The (11-21) surface of hexagonal SmRh3Si2 (space group P6/mmm) was studied in r2SCAN, where its workfunction equals 4.40 eV. The (10-14) surface of rhombohedral Ti5Sn2N3 (space group R-3m) was studied in r2SCAN, where its workfunction equals 3.60 eV. Within r2SCAN, rhombohedral SbSiTe3 (space group R-3) is found to have a net spin moment of 0.00 μB per atom. Within r2SCAN, orthorhombic BiGaO4 (space group Cmmm) (remark: with most of the surface rearranged) is found to have an elongation of the equilibrium morphology of 1.15, an equilibrium morphology flatness of 1.25, a surface area fraction of the dominant form on the equilibrium crystal shape of 74 %, an average surface energy γ_avg of the Wulff particle of 0.665 J/m2, a formation energy of a 5 nm nanoparticle of -1.282 eV per atom and a Wadell sphericity of the Wulff polyhedron of 0.86. Within r2SCAN+rVV10, Sr-åkermanite (Sr2MgSi2O7) (space group P-421m) is found to have a modulus of rigidity of 49 GPa and a Young modulus of 125 GPa. orthorhombic CaSnO3 (space group Cmcm) was studied in r2SCAN, where its incompressibility equals 149 GPa. When CaSnO3 (Pnma) is measured, the bulk modulus is 166 GPa (powder, ultrasonic interferometry). Within r2SCAN, SrPd3Al2 (space group P6/mmm) is found to have an average volume per atom of 18.5 Å3/atom. monoclinic Pb2CdRuO6 (space group C2/m) was studied in r2SCAN, where its maximum magnetic moment on an individual atom equals 1.18 Bohr magnetons, its magnetisation μ0M equals 0.17 T, its spin polarization ratio at the Fermi energy (absolute value) equals 99 % and its magnetic energy difference ΔE = E_other − EFM (lowest-energy other order) equals 11 meV per magnetic atom. monoclinic Y4Co4Ga (space group C2/m) was studied in r2SCAN, with faces that a learned potential relaxed and DFT didn't, where its energy of formation of a 5 nm nanocrystal based on surface slabs optimised with an ML potential instead of DFT equals 0.013 eV per atom. Within r2SCAN, the (011) surface of orthorhombic SrPd2Al5 (space group Immm) is found to have a surface energy γ of 1.31 J/m2. Within r2SCAN+U, Lu16Cu15CrO48 (space group P1) (remark: the magnetic order is undecided) is found to have a net spin moment of 0.04 μB per atom. rhombohedral MgPt6Al8 (space group R-3) was studied in r2SCAN, where its net spin moment equals 0.00 μB per atom. Within r2SCAN, triclinic ScMoO4 (space group P-1) is found to have a formation energy from the elements of -2.81 eV per atom. 3R-CuAlO2 was studied in r2SCAN, where its incompressibility equals 188 GPa. When it is measured, the bulk modulus is 200 GPa (high-pressure X-ray diffraction). Within G0W0 from r2SCAN, with the vacuum from r2SCAN, the (11-20) surface of rhombohedral Sr6ScAl(BO3)6 (space group R-3) (remark: about 2.2 eV more on a face of like energy) is found to have an E_vac − E_CBM (G_0W_0) of -2.12 eV and a G0W0 ionization potential of the most stable surface of 6.07 eV. Na2ReBr6 (space group R-3) was studied in r2SCAN+rVV10, where its average volume per atom equals 28.4 Å3/atom.